MnCoNi6 (space group R-3m) by MEAM (force field) → lowest optical phonon frequency at Γ (imaginary shown as negative) 86.63 1/cm
PbZnSeTe (space group R3m, no. 160) by WC → calculated bandgap energy 0.62 eV
yttrium aluminum oxide (YAlO3) (space group R32, no. 155) by HSE06@PBE → calculated bandgap energy 6.05 eV
ordered TiSi0.5Ge0.5N2O (space group P1, no. 1), (001) biaxial strain, ε∥ = +1%, ε⊥ = 0 by r²SCAN+rVV10 → directionally averaged hole effective mass (harmonic mean) 1.752 m0
ordered Ta0.5Nb0.5N (space group C2, no. 5) by PBE → cell volume per atom 10.9 Å3/atom
intermetallic SrAu5 (space group P6/mmm, no. 191) by MACE-MPA-0 (machine-learned potential) → cell volume per atom 22.1 Å3/atom [measured: volume = 21.10 Å³/atom (diffraction)]
hexagonal BaTiO3 (space group P63/mmc), -1% uniaxial strain along [1-100] by PBE → cell volume per atom 13.4 Å3/atom [measured: unstrained BaTiO3 (P63/mmc): volume = 13.21 Å³/atom (296 K, diffraction)]
CrMnPGe (space group Cm, no. 8), uniaxial ε_[100] = -3%, ε⊥ = 0 by LAK (remark: doubtful) → electronic density of states near the Fermi level (within about 0.4 eV) 0.421 states/eV per atom, largest on-site spin moment 2.533 μB
ordered In0.75Ga0.25N (space group P6_3mc, no. 186) by PET-OMAD-S (machine-learned potential) → E_f -0.15 eV atom⁻¹
ordered HgTe0.5S0.5 (space group R-3m, no. 166), cell parameters taken from Ga2TeS by PBEsol → electronic density of states near the Fermi level (within about 0.2 eV) 0.488 states/eV per atom, Fermi velocity averaged over the Fermi surface 6.857 10⁵ m/s
HgCd5Se5Te (space group Cm, no. 8) by GLLB-SC → calculated Eg^dir 0.791 eV
gold indium sulfide (AuInS2) (space group P3m1, no. 156) by PBE → electronic density of states near the Fermi level (within about 0.2 eV) 0.187 states/eV per atom
intermetallic MgY2NiAu (space group Cmmm, no. 65) by PET-OMat-S (machine-learned potential) (remark: without LO-TO splitting) → ω_max(Γ) 218 1/cm
Ge5C7 (space group Cm, no. 8) by PET-OMAD-S (machine-learned potential) → cell volume per atom 12.3 Å3/atom
TeMoO6 (space group P4mm) by PBEsol → effective mass of electrons 0.34 m0
ordered Hg0.2Zn0.8Se0.8Te0.2 (space group Imm2, no. 44) by PBE+D3 → effective mass of electrons 0.05 m0
ordered Ba0.5Ca0.5ZrO3 (space group I-42m, no. 121) by MACE-MPA-0 (machine-learned potential) → lowest optical phonon frequency at Γ (imaginary shown as negative) -110.5 1/cm
Pt3PdGeSi3 (space group Pm, no. 6), biaxially strained by +3% in the (100) plane by r2SCAN → lattice constant a 5.506 Å, b 3.708 Å, lattice constant c 6.225 Å, ρ_calc 11.09 g cm⁻³, mean nearest-neighbour distance 2.439 Å, minimum distance from Si to its nearest neighbors 2.399 Å
HfTa2Nb2N5 (space group I4mm), +1.6% biaxial strain in the (001) plane, other dimensions held by MACE-MPA-0 (machine-learned potential) → energy difference ΔE with respect to the unstrained lattice 13.82 meV per atom, average in-plane normal stress (+ tensile, − compressive) 11.79 GPa
In (space group Im-3m) by PBE (remark: doubtful) → ρ_calc 6.940 g cm⁻³ [measured: In (distorted ccp, I4/mmm): density = 7.31 g/cm³]
HfSiSe (space group P4/nmm, no. 129) by LDA → calculated bandgap energy 0.00 eV
potassium silver vanadium selenide (K2AgVSe4) (space group Fddd, no. 70) by PBE → calculated bandgap energy 0.99 eV
CdSiSb2 (space group P3m1, no. 156), cell parameters taken from CdSiBi2 by r2SCAN → calculated bandgap energy 0.00 eV
intermetallic CoAgAl (space group P3m1, no. 156) by PBE (remark: doubtful) → (ρλ)_ab 10.51 10⁻¹⁶ Ω m²
BaAg5 (space group P6/mmm), on the lattice of BaSn5 by PBEsol → electronic density of states near the Fermi level (within about 0.2 eV) 0.427 states/eV per atom
InBSb2 (space group R3m, no. 160), at 4.5 gigapascals by AM05 → electronic density of states near the Fermi level (within about 0.2 eV) 0.308 states/eV per atom, Fermi velocity averaged over the Fermi surface 5.772 10⁵ m/s
intermetallic IrCu5 (space group R-3m, no. 166) by LDA → calculated bandgap energy 0.00 eV
ordered Ge0.4Si0.6 (space group R3m, no. 160), biaxially strained by -2.4% in the (0001) plane by PBE → calculated Eg^dir 1.091 eV
molybdenum telluride (MoTe2), free-standing 2D crystal by PBEsol → electronic density of states near the Fermi level (within about 0.2 eV) 0.226 states/eV per atom
magnesium tin nitride (MgSnN2) (space group P3m1, no. 156), (11-20) biaxial strain, ε∥ = +1.6%, ε⊥ = 0 by WC → energy difference ΔE with respect to the unstrained lattice 5.763 meV per atom, average in-plane normal stress (+ tensile, − compressive) 3.931 GPa
cesium mercury selenide (Cs2HgSe) (space group Fm-3m, no. 225), cell parameters taken from Cs2HgTe by r2SCAN → compression modulus 8 GPa
strontium tin oxide (SrSnO3) (space group Imma, no. 74) by PBEsol → total energy with respect to the Pm-3m structure -39.21 meV per atom